{"compound": "Ba3Hf3Al2", "space_group": "P-4m2", "system": "at 6 GPa", "method": "PBEsol", "(V − V0)/V0 [%]": -11.67}
{"compound": "AgCuI2", "system": "2D sheet", "method": "PBE", "IP [eV]": 5.1}
{"compound": "Mn4SiGe3", "space_group": "R3, no. 146", "system": "(11-20) plane strained biaxially by -1.5%", "method": "PBE", "electronic DOS in a window of about ±0.2 eV centered on the Fermi energy [states/eV per atom]": 0.688, "spin polarization ratio near the Fermi energy [%]": 6.37, "maximum site-projected spin moment [μ_B]": 1.972, "strain energy [meV atom⁻¹]": 5.073, "mean in-plane stress σ∥ (positive = tensile) [GPa]": -3.848}
{"compound": "YScAl2N4", "space_group": "P2/m, no. 10", "system": "-1.5% biaxial strain parallel to (001), zero out-of-plane strain", "method": "HSEsol", "theoretical minimum vertical band gap [eV]": 1.553}
{"compound": "CaBe2Ge2-type ThNi2P2", "system": "+2.25% biaxial strain parallel to (100), zero out-of-plane strain", "method": "LDA", "theoretical energy band gap [eV]": 0.0}
{"compound": "Ba2CdHgO4", "space_group": "Pmn21, no. 31", "method": "MACE-MPA-0 (machine-learned potential)", "lowest zone-center optical phonon frequency (negative if imaginary) [cm-1]": 29.47}
{"compound": "orthorhombic tungsten diphosphide", "method": "MACE-MPA-0 (machine-learned potential)", "volume [Å³ per atom]": 15, "observed": "volume = 14.64 Å³/atom (diffraction)"}
{"compound": "Hf3ZrO8", "space_group": "P-42m", "method": "LDA", "theoretical energy band gap [eV]": 4.4}
{"compound": "InSbSe2Te", "space_group": "R3m", "system": "+1% biaxial strain in the (0001) plane", "method": "PBE+D3(BJ)", "cell length a [angstrom]": 4.162, "c lattice constant [angstrom]": 27.71, "density [g/cm3]": 6.256, "mean distance to the closest neighbouring atom [angstrom]": 2.862, "shortest Se–neighbor distance in the first coordination shell [angstrom]": 2.819, "longest Se bond length in the first coordination shell [angstrom]": 3.011}
{"compound": "LiSc2Pt", "space_group": "Fm-3m, no. 225", "method": "r2SCAN", "volume [Å³ per atom]": 18}
{"compound": "HfZrGe2O8", "space_group": "I-4, no. 82", "system": "(100) plane strained biaxially by +1%", "method": "PBE", "c lattice constant [angstrom]": 10.76, "density [g/cm3]": 6.932, "mean distance to the closest neighbouring atom [angstrom]": 1.864, "shortest Ge–neighbor distance in the first coordination shell [angstrom]": 1.806, "longest Ge bond length in the first coordination shell [angstrom]": 1.811, "lattice strain Δd/d0 of the (100) planes [%]": -0.779}
{"compound": "HfPtS4", "space_group": "P2/m, no. 10", "system": "+3% biaxial strain parallel to (100), zero out-of-plane strain", "method": "CHGNet 0.3.0+D3(BJ) (machine-learned potential)", "remark": "doubtful: it relaxed to a cell whose proportions differ from the given one's by over 8%", "strain energy [meV atom⁻¹]": 12.85, "mean in-plane stress σ∥ (positive = tensile) [GPa]": 3.287}
{"compound": "Pb5HgSe5Te", "space_group": "P3m1, no. 156", "method": "PBEsol", "volume [Å³ per atom]": 35}
{"compound": "LaRu3Si2", "space_group": "P6/mmm, no. 191", "system": "P63/m starting geometry", "method": "PBEsol", "E_form [eV per atom]": -0.6}
{"compound": "Ga2SbAs3", "space_group": "Imm2, no. 44", "system": "at the lattice parameters of Ga2AlAs3", "method": "PBEsol+D3(BJ)", "theoretical energy band gap [eV]": 0.0}
{"compound": "InScNP", "space_group": "P3m1, no. 156", "system": "(0001) plane strained biaxially by +0.75%", "method": "HSE06", "theoretical minimum vertical band gap [eV]": 1.764}
{"compound": "La2TaNbO8", "space_group": "P2, no. 3", "system": "ε_[001] = +0.5%, uniaxial", "method": "PBEsol", "electron band mass [mₑ]": 2.29}
{"compound": "Ti5C2N3", "space_group": "I4/mmm, no. 139", "system": "(110) plane strained biaxially by +0.5%", "method": "PBEsol", "lattice strain Δd/d0 of the (110) planes [%]": -0.209}
{"compound": "L12 TiPd3", "space_group": "Pm-3m", "method": "r2SCAN", "compression modulus [GPa]": 199}
{"compound": "LaCrGe3", "space_group": "P63/mmc, no. 194", "system": "ε_[11-20] = +3%, uniaxial", "method": "vdW-DF-cx", "net magnetization [μB per atom]": 0.3, "observed": "unstrained LaCrGe3 (hexagonal, P63/mmc): saturation moment per atom = 0.25 μB"}
{"compound": "A15 Ta3Sb", "method": "PET-OMat-S (machine-learned potential)", "volume [Å³ per atom]": 19, "observed": "volume = 18.24 Å³/atom (diffraction)"}
{"compound": "niobium arsenide (NbAs)", "space_group": "P63mc, no. 186", "method": "PET-MAD-S 1.6 (machine-learned potential)", "remark": "doubtful: it relaxed to a cell whose proportions differ from the given one's by over 8%", "total energy with respect to the I41md structure [meV atom⁻¹]": 823.0}
{"compound": "PtNiGe", "space_group": "Pmn21, no. 31", "method": "optB88-vdW", "electronic DOS in a window of about ±0.4 eV centered on the Fermi energy [states/eV per atom]": 0.305}
{"compound": "Ru4GeSi", "space_group": "P-6m2, no. 187", "system": "at the lattice parameters of Ni4GeSi", "method": "PBEsol", "mean distance to the closest neighbouring atom [angstrom]": 2.329, "average distance from the Ru site to the atoms in its nearest-neighbour shell [angstrom]": 2.529}